1. Cr2O3F [No. 4]: r²SCAN+U formation energy from the elements -2.35 eV/atom
2. Mn3GeN [Cmcm]: DFT (PBE) formation energy from the elements -0.23 eV/atom
3. Fe2OCl4 [No. 8]: r²SCAN+U+rVV10 formation energy from the elements -1.10 eV/atom
4. SrMgSnS4 [I-4]: DFT (r2SCAN) formation energy from the elements -1.36 eV/atom
5. YOCl [R-3m]: DFT (r2SCAN) formation energy from the elements -3.44 eV/atom [experiment: YOCl (P4/nmm): formation enthalpy -1005 kJ/mol (powder, 298 K, solution calorimetry in 4 N HCl)]
6. Li3Al2H8(BH4) [P21]: DFT (r2SCAN) formation energy from the elements -0.24 eV/atom
7. Cs2CuBSe3 [No. 15]: DFT (PBE) formation energy from the elements -0.66 eV/atom
8. spinel Co2TiO4 [No. 227]: r²SCAN+U+rVV10 formation energy from the elements -2.11 eV/atom [experiment: formation enthalpy -1447 kJ/mol (298 K)]
9. RbNaCdSe2 [No. 66]: r²SCAN+rVV10 formation energy from the elements -1.13 eV/atom
10. GeO2 [Pnma]: hybrid DFT (HSE06) formation energy from the elements -1.61 eV/atom [experiment: GeO2 (phase not stated): formation enthalpy -580 kJ/mol, or -2.004 eV/atom (298 K)]
11. GdRhS2 [P4/mmm]: DFT (PBE) formation energy from the elements -1.16 eV/atom
12. CuSnF6 [No. 2]: optB86b-vdW formation energy from the elements -2.18 eV/atom